Within BEEF-vdW, RuPt4Ni3 in I4/mmm, tetragonal (remark: doubtful) is found to have a volume of 14 Å³/atom.
TiVMo2O6 in R3, rhombohedral (-2% uniaxial strain along [0001]) was studied in HSE06 hybrid DFT (remark: doubtful), where its magnetic moment equals 0.1 μB/atom.
Within DFT (PBEsol), CsTiI3 in P63/mmc, hexagonal (+2% biaxial strain in the (10-10) plane, other dimensions held) is found to have a mean distance to the nearest neighbour of 3.076 Å, a shortest distance from Cs to its first shell of neighbours of 4.004 Å and a longest distance from Cs to its first shell of neighbours of 4.180 Å.
Ti5Cd3 in Cmmm was studied in DFT (PBEsol), where its density of states within about 0.2 eV of the Fermi level equals 1.241 states/eV per atom, its shear modulus (Hill average) equals 46.07 GPa, its Young's modulus (Hill average) equals 121.2 GPa, its Poisson's ratio (Hill average) equals 0.315, its longitudinal speed of sound in a polycrystal equals 5.004 km/s and its transverse speed of sound in a polycrystal equals 2.598 km/s.
Within HISS, Hf2PtGe in P21/m, monoclinic (on the lattice of Hf2CoGe) is found to have a density of states within about 0.2 eV of the Fermi level of 0.415 states/eV per atom.
Within DFT (PBEsol), Ta4VC4 in I4/m, tetragonal is found to have a density of states within about 0.2 eV of the Fermi level of 0.390 states/eV per atom.
Within HSE06 hybrid DFT, Ti6AlPb in P-6m2, hexagonal (remark: doubtful: it includes the strain energy of another functional's geometry) is found to have a formation energy of -0.2 eV/atom.
Within r2SCAN meta-GGA, InAu2Sb in P4/mmm, tetragonal (-0.5% uniaxial strain along [100]) is found to have a density of states within about 0.2 eV of the Fermi level of 0.371 states/eV per atom and a mean Fermi velocity of 11.13 10⁵ m/s.
Within DFT-LDA, alpha-elemental nitrogen in Pa-3, cubic (-3.6% uniaxial strain along [110]) is found to have a computed smallest direct gap of 7.017 eV. Experiment gives N2 (Pa-3) an optical gap of 8.5 eV (film, 6 K, VUV absorption).
HfCo7 in P-6m2 was studied in MACE-MPA-0 (machine-learned potential), where its lowest optical phonon at the zone centre (negative if imaginary) equals 76.22 cm⁻¹.
Cd2TaN3 in C2/m, monoclinic (+0.8% uniaxial strain along [100]) was studied in HSE06 hybrid DFT, where its computed band gap equals 2.2 eV.
Within MACE-MPA-0 (machine-learned potential), ZrRuCoGa in P4/nmm is found to have an energy relative to the F-43m order of -8.499 meV/atom.
V2Ir3Zn in P4/mmm, tetragonal (at 3 GPa) was studied in rSCAN, where its density of states within about 0.2 eV of the Fermi level equals 0.856 states/eV per atom.
Hg3S2Se in R3m, rhombohedral was studied in PET-OMat-S (machine-learned potential), where its elastic constant C44 equals 13.82 GPa, its Poisson's ratio (Hill average) equals 0.343, its longitudinal speed of sound in a polycrystal equals 3.010 km/s, its transverse speed of sound in a polycrystal equals 1.470 km/s and its elastic Debye temperature equals 161.5 K.
AuAgSi4P4 in P2/c, monoclinic was studied in DFT-LDA, where its density of states within about 0.4 eV of the Fermi level equals 0.198 states/eV per atom.
Within PBEsol+DMFT, YPd2Zn in Pmma, orthorhombic is found to have a largest lasting moment of a d shell in the paramagnet of 0.012 μB, a largest instantaneous moment of a d shell of 0.638 μB and a mass enhancement of the quasiparticles of 1.003.
Within r2SCAN meta-GGA, In6S7 in P21/m (-0.8% uniaxial strain along [010]) is found to have a volume of 23 Å³/atom. Experimentally, unstrained In6S7 (P21/m) has a volume of 22.86 Å³/atom (diffraction).
MnVSe3 in P21/m, monoclinic (+0.75% biaxial strain in the (001) plane) was studied in r2SCAN+rVV10, where its density of states within about 0.2 eV of the Fermi level equals 0.352 states/eV per atom, its largest spin moment on one atom equals 3.813 μB, its energy relative to the unstrained cell equals 0.556 meV/atom and its mean in-plane stress, positive in tension equals 0.603 GPa.
Within HSE06 hybrid DFT, Ba2Ge2AsP3 in C2 (-1.6% uniaxial strain along [001]) is found to have a volume of 26 Å³/atom.
SrHfSe3 (strontium hafnium selenide) in Amm2, orthorhombic was studied in HSE06 hybrid DFT, where its formation energy equals -1.6 eV/atom.
Within DFT (PBEsol), Cd2ZnS3 in I4/mmm is found to have a volume of 19 Å³/atom.
TiTa2SiC4 in R3m was studied in MS-B86bl, where its density of states within about 0.2 eV of the Fermi level equals 0.216 states/eV per atom.
baddeleyite titanium(IV) oxide (on the lattice of VO2) was studied in HSE06 hybrid DFT, where its computed smallest direct gap equals 3.672 eV. As measured, unstrained TiO2 (anatase, I41/amd) has a smallest direct gap of 3.5 eV.
SrAg2S2 in C2/c, monoclinic was studied in r2SCAN meta-GGA, where its formation energy equals -1.0 eV/atom.